Within hybrid DFT (HSE06), ZnSe (zinc selenide) in P63/mmc, No. 194 (remark: doubtful) is found to have a calculated bandgap energy of 0.67 eV. Experiment gives ZnSe (F-43m) a band gap of 2.7 eV (bulk).

NbTaInC (niobium tantalum indium carbide) in P-3m1, No. 164 was studied in hybrid DFT (HSE06), where its lowest optical phonon frequency at Γ (imaginary shown as negative) equals 63.59 1/cm.

LiNaTa2Se6 in Amm2 was studied in LAK, where its calculated lowest direct band-gap energy E_dir equals 1.608 eV.

Within EAM (force field), MoAu5 intermetallic in P2/m, No. 10 (+1.6% biaxial strain in (001), no Poisson relaxation) is found to have an elastic strain energy of 8.318 meV atom⁻¹ and a direction-averaged in-plane stress σ_ip (positive for tension) of 4.674 GPa.

HfCuSi2 (hafnium copper silicide) in P4/nmm, No. 129 was studied in HISS, where its bulk modulus B equals 147 GPa.

ordered Mg0.5Hg0.5S0.25Se0.75 in P3m1, No. 156 was studied in DFT (r2SCAN) (remark: without LO-TO splitting), where its highest Γ-point phonon frequency equals 351 1/cm.

Within TPSS, Ta2O5 (tantalum oxide) in C2/m, No. 12 (at p = 12 GPa) is found to have a calculated bandgap energy of 2.23 eV. In the lab, Ta2O5 (Amm2) at ambient pressure shows a band gap of 4.0 eV (powder, diffuse reflectance).

Y2S2Te in I4/mmm, No. 139 was studied in WC, where its electron effective mass equals 0.23 m₀.

Within DFT (LDA), W5V2 intermetallic in I4/mmm, No. 139 is found to have a D(E) averaged from about 0.2 eV below to about 0.2 eV above E_F of 0.510 states/eV per atom.

Within DFT (r2SCAN), Ag2Sn intermetallic in Cmcm, No. 63 is found to have a formation energy from the elements of 0.07 eV/atom.

Within DFT (r2SCAN), Zr4C2SO in R-3m, No. 166 is found to have a D(E) averaged from about 0.2 eV below to about 0.2 eV above E_F of 0.247 states/eV per atom.

Within DFT-PBEsol, Y4SiO8 in C2/m, No. 12 (at p = 3 GPa) is found to have an electron effective mass of 0.57 m₀.

Within TASK, Mn2Ir3Ge (manganese iridium germanide) in P63/mmc, No. 194 (remark: not the ground state) is found to have a calculated bandgap energy of 0.00 eV.

Within DFT-PBEsol, Ba6IrO (barium iridium oxide) in P-31m, No. 162 is found to have a calculated bandgap energy of 0.00 eV.

ordered Mg0.25Cd0.5Hg0.25S in I-42m, No. 121 was studied in DFT (LDA), where its formation energy from the elements equals -0.79 eV/atom.

Within DFT-PBEsol, AgGaSe2 (silver gallium selenide) in P42/m, No. 84 is found to have a volume of 29.6 Å^3/atom. When AgGaSe2 (I-42d) is measured, the volume is 24.26 Å³/atom (diffraction).

BaScCuSe3 (barium scandium copper selenide) in Cmcm, No. 63 (+3% strain along the [100] axis, no transverse cell relaxation) was studied in DFT (r2SCAN), where its electron effective mass equals 0.71 m₀.

Within MS-B86bl, Sc2PtGa intermetallic in P4/mmm, No. 123 is found to have a D(E) averaged from about 0.2 eV below to about 0.2 eV above E_F of 0.418 states/eV per atom and an average Fermi velocity of 5.463 10⁵ m/s.

Within hybrid DFT (HSE06), CoRh3Sb4S4 in R3, No. 146 is found to have a calculated bandgap energy of 1.46 eV.

Ir3Fe3Ni intermetallic in Cmcm, No. 63 was studied in DFT (r2SCAN) (remark: doubtful), where its unit-cell edge length a equals 3.859 Å, its cell parameter along the b axis equals 23.97 Å, its cell parameter along the c axis equals 3.880 Å, its ρ equals 14.86 g/cc and its mean distance to the closest neighbouring atom equals 2.527 Å.

Sr2FeMoO6 (strontium iron molybdenum oxide) in P4/mmm, No. 123 was studied in TPSS (remark: doubtful: it includes the strain energy of another functional's geometry), where its formation energy from the elements equals -2.30 eV/atom.

InFeGaF6 (indium iron gallium fluoride) in C2, No. 5 was studied in DFT (r2SCAN), where its volume equals 16.2 Å^3/atom.

Na3P (sodium phosphide) in Pm-3m, No. 221 was studied in DFT (r2SCAN), where its electron effective mass equals 0.22 m₀.

Within hybrid DFT (HSE06), orthorhombic BaSiO3 (ε_biax = -1.2% in the (001) plane) is found to have a calculated bandgap energy of 6.45 eV.

C4Cl6 in C2/m, No. 12 (at p = 3 GPa) was studied in HSE06+D3, where its maximum first-shell Cl–neighbour separation r_max equals 1.757 Å and its relative volume change equals -29.52 %.

ordered Ba0.5Ca0.5TiO3 in Amm2, No. 38 (ε_biax = -1.5% in the (010) plane) was studied in DFT-PBEsol, where its harmonic mean of the directional hole effective masses equals 1.223 m₀, its elastic strain energy equals 6.016 meV atom⁻¹ and its direction-averaged in-plane stress σ_ip (positive for tension) equals -5.175 GPa.

C3H12GaN in R3m, No. 160 (at p = 8 GPa) was studied in PET-MAD-S 1.6+D3(BJ) (machine-learned potential) (remark: without LO-TO splitting), where its highest Γ-point phonon frequency equals 3145 1/cm.

W3GaC2 in P63/mmc was studied in PET-OMAD-S (machine-learned potential), where its lowest optical phonon frequency at Γ (imaginary shown as negative) equals 44.33 1/cm.

Within rev-vdW-DF2, Cd8Al intermetallic in I4/mmm, No. 139 is found to have a D(E) averaged from about 0.2 eV below to about 0.2 eV above E_F of 0.326 states/eV per atom.

BaNiF6 (barium nickel fluoride) in R-3m, No. 166 (ε_biax = +1.5% in the (0001) plane) was studied in hybrid DFT (HSE06), where its calculated bandgap energy equals 4.00 eV.

Within DFT (r2SCAN), ReSnTeS2Se in Cm, No. 8 (ε_biax = -3% in the (010) plane) is found to have a D(E) averaged from about 0.4 eV below to about 0.4 eV above E_F of 0.378 states/eV per atom, an elastic strain energy of 11.35 meV atom⁻¹ and a direction-averaged in-plane stress σ_ip (positive for tension) of -2.580 GPa.

Within SevenNet-l3i5 (machine-learned potential), MgAg5P (magnesium silver phosphide) in P4/mmm, No. 123 is found to have a lowest optical phonon frequency at Γ (imaginary shown as negative) of 59.54 1/cm.